Computed values

compound & symmetry & lab value & method & remark & result \\
\hline
BiCuF6 & P-1 & - & r2SCAN & - & net magnetization 0.00 μB per atom \\
Sr2RuCu3As4 & C222 & - & r2SCAN & the magnetic order is undecided & maximum local moment m$_{max}$ 0.72 μB; net magnetization 0.00 T; magnitude of the spin polarization at the Fermi level 0.0 %; energy change from FM to the most stable non-FM ordering -6 meV per magnetic atom \\
trigonal silicon mononitride & P$\bar{3}$m1 & - & derived from the RPA on formation and cohesion (on PBEsol's orbitals) & - & E$_{form}$(RPA) normalised by the number of N atoms -1.38 eV \\
rhombohedral CrHS$_{2}$ & R3m & - & PBE & - & mean atomic volume 16.3 A^3/atom \\
inverse spinel cobalt ferrite & P4$_{1}$22 & CoFe2O4 (spinel, Fd-3m): saturation moment per atom 0.529 μB & HSE06 & - & net magnetization 0.43 μB per atom \\
zircon-type europium orthoarsenate & - & volume 13.62 Å³/atom (295 K, diffraction) & r2SCAN & - & mean atomic volume 13.8 A^3/atom \\
SmNi3Zn2 & P6/mmm & - & PBE & - & E$_{form}$ -0.37 eV per atom \\
orthorhombic Li$_{2}$MgGeS$_{4}$ & Pmn2$_{1}$ & - & r2SCAN & - & ρ 2.39 g/cc; ΔE vs. competing phases -12 meV/atom; crystal binding energy relative to isolated atoms 3.77 eV per atom \\
monoclinic Cs$_{2}$Co$_{2}$O$_{5}$ & C2/m & - & r2SCAN+U & - & mean atomic volume 17.1 A^3/atom \\
tetragonal UPt$_{2}$Au$_{2}$ & I4/mmm & - & r2SCAN & - & net magnetization 0.00 μB per atom \\
tetragonal Ca$_{2}$CoFeO$_{6}$ & I4/m & - & r2SCAN+U & - & maximum local moment m$_{max}$ 3.23 μB; net magnetization 0.76 T; magnitude of the spin polarization at the Fermi level 100 %; energy change from FM to the most stable non-FM ordering 19 meV per magnetic atom \\
tetragonal La$_{2}$NH$_{3}$ & P4$_{2}$/mcm & - & HSEsol & - & net magnetization 0.00 μB per atom \\
rhombohedral strontium nitride fluoride & R$\bar{3}$m & - & r2SCAN & - & E$_{form}$ -2.07 eV per atom \\
hexagonal CaCdSn & P6$_{3}$mc & - & PBE & - & ρ 5.55 g/cc; ΔE vs. competing phases -80 meV/atom; crystal binding energy relative to isolated atoms 2.46 eV per atom; N(E$_{F}$) 0.13 per eV per atom \\
orthorhombic Na$_{2}$GeSe$_{3}$ & Cmc2$_{1}$ & - & r2SCAN+rVV10 & - & net magnetization 0.00 μB per atom \\
sulvanite-type copper niobium sulfide & - & - & HSE06, on the structure from r2SCAN+rVV10 & - & ε$_{∞}$ (HSE06) 5.64 \\